DFT results

r2SCAN gives ZrNbSi₂Bi₂ [P4mm] (+2.4% uniaxial strain along [001]) a density of states within about 0.2 eV of the Fermi level of 0.296 states/eV per atom, an energy relative to the unstrained cell of 4.213 meV/atom and a uniaxial stress, positive in tension of 2.728 GPa.
PET-OMat-S (machine-learned potential) gives WRhPtPd [P4mm] a shear modulus (Hill average) of 94.66 GPa, a Young's modulus (Hill average) of 248.3 GPa, an elastic constant C11 of 400.9 GPa, an elastic constant C12 of 116.0 GPa, an elastic constant C13 of 155.4 GPa and an elastic constant C33 of 322.7 GPa.
mBEEF gives scheelite-type BaWO₄ (-3.6% uniaxial strain along [001], other dimensions held) an energy relative to the unstrained cell of 6.712 meV/atom and a uniaxial stress, positive in tension of -3.102 GPa.
EAM (force field) predicts that Fe₃Au₈ [C2/m] (on the lattice of Fe3Pd8) has a bulk modulus of 253 GPa.
HSE06 predicts that In4AlAs3Sb2 [Imm2] has a calculated smallest direct gap of 0.426 eV and a hole mass (harmonic mean over directions) of 0.080 m_e.
GLLB-SC gives BaAg₂SiO₃Se [Cmm2] (-1% biaxial strain in the (100) plane) a calculated band gap of 1.06 eV.
LDA predicts that TiMo₃Se₅Te₃ [Cm] (+2.25% biaxial strain in the (100) plane, other dimensions held) has a calculated band gap of 0.00 eV.
PBEsol gives Nb₆C₅N [P3̄1m] (-1% biaxial strain in the (0001) plane) a volume of 10.7 Å³ per atom.
LDA predicts that C₃₀H₂₀OS [P1̄] has a mean electron effective mass of 2.35 electron masses.
SevenNet-l3i5 (machine-learned potential) gives BaNbO₃ [P6₃/mmc] a lowest optical phonon at the zone centre (negative if imaginary) of 55.29 cm⁻¹.
AM05 gives MnFe₃Se₄ [P4̄2m] a density of states within about 0.2 eV of the Fermi level of 1.089 states/eV per atom, a spin polarisation near the Fermi level of -33.67 % and a largest spin moment on one atom of 2.272 μB.
HSE06 gives Ba₄PtNi [C2/m] (on the lattice of Ba4PtPd) a density of states within about 0.2 eV of the Fermi level of 0.476 states/eV per atom.
PBEsol gives AuIn₅S₄Se₄ [P4̄2m] a density of 5.578 g/cm³, a mean distance to the nearest neighbour of 2.509 Å, a lattice constant a of 5.639 Å, a lattice constant c of 11.38 Å and a mean distance from the Au site to its 4 nearest neighbours of 2.504 Å.
r2SCAN predicts that Y₃RuPb₃Ge₂ [P6̄2m] (on the lattice of Y3RuGa3Ge2) has a mean distance to the nearest neighbour of 2.747 Å and a mean distance from the Pb site to its 6 nearest neighbours of 2.804 Å.
HSE06 predicts that Pb₂GaNbO₆ [Fm3̄m] has a formation energy of -1.91 eV per atom.
Measurements on unstrained InSb (cubic, F-43m) find a band gap of 0.18 eV (300 K). HSE06 gives wurtzite InSb (+3.38% shear strain between [11-20] and [0001]) a calculated band gap of 0.29 eV.
PBEsol gives GaBPAs [R3m] a density of states within about 0.2 eV of the Fermi level of 0.071 states/eV per atom.
PBEsol gives ordered CdSe₀.₆Te₀.₄ [C2/m] (at 1.5 GPa) a density of states within about 0.2 eV of the Fermi level of 0.277 states/eV per atom.
r2SCAN predicts that Mg2Sc3MnS8 [R-3m] (at 3 GPa) has a density of states within about 0.4 eV of the Fermi level of 0.138 states/eV per atom, a spin polarisation near the Fermi level of 99.91 % and a largest spin moment on one atom of 3.705 μB.
PBEsol predicts that La4AlSiNO8 [P21/c] has a shear modulus (Hill average) of 53.93 GPa, a Young's modulus (Hill average) of 140.7 GPa, a Poisson's ratio (Hill average) of 0.305, a longitudinal speed of sound in a polycrystal of 5.954 km/s and a transverse speed of sound in a polycrystal of 3.155 km/s.
r2SCAN gives Ti₃AlN₂ [P6₃/mmc] a calculated band gap of 0.00 eV.
LDA (VWN) predicts that Mn2IrIn [F-43m] has a density of states within about 0.2 eV of the Fermi level of 0.729 states/eV per atom, a mean Fermi velocity of 3.038 10⁵ m/s, a spin polarisation near the Fermi level of -15.79 % and a largest spin moment on one atom of 3.360 μB.
r2SCAN gives ScGaSi₂ [P3̄m1] a density of states within about 0.2 eV of the Fermi level of 0.279 states/eV per atom.
r2SCAN0 gives In₂GaN₃ [P4̄m2] a calculated band gap of 1.99 eV.
Measurements on C10H8BCl2N2 (P-1) at ambient pressure find a volume of 11.18 Å³/atom (100 K, diffraction). r2SCAN+D3(BJ)-ATM predicts that C₁₀H₈BCl₂N₂ [P1̄] (at 1 GPa) has a volume of 10.3 Å³ per atom.
r2SCAN+D3(BJ) gives P₂Te₃ [C2/m] a density of states within about 0.2 eV of the Fermi level of 0.089 states/eV per atom, a shear modulus (Hill average) of 22.92 GPa, a Young's modulus (Hill average) of 56.59 GPa and a Poisson's ratio (Hill average) of 0.235.
r2SCAN gives RbK₄CuAs₂ [R3̄m] (remark: doubtful) a hole mass (harmonic mean over directions) of 1.133 m_e.
HSE06 predicts that Au₂Co₂TeO₆ [C2/m] (+1.5% biaxial strain in the (010) plane) has a largest spin moment on one atom of 2.713 μB.
r2SCAN predicts that Ti5Cu3Co2 [P3m1] has a calculated band gap of 0.00 eV.
EAM (force field) gives Ta₄Mo₃ [I4mm] a bulk modulus of 216 GPa.
GW (G₀W₀@HSE06) gives Pb₂AlTaO₆ [P4/mmm] an onset of strong absorption (10 per μm) of 4.949 eV, a reflectance at 589 nm of 16.34 %, a refractive index at 589 nm of 2.357, an extinction coefficient at 589 nm of 0.000, a refractive index at 193 nm of 3.316 and an extinction coefficient at 193 nm of 1.598.
DD-RSH-CAM+SOC gives YCuSnS3 [P21/m] a calculated smallest direct gap of 2.388 eV.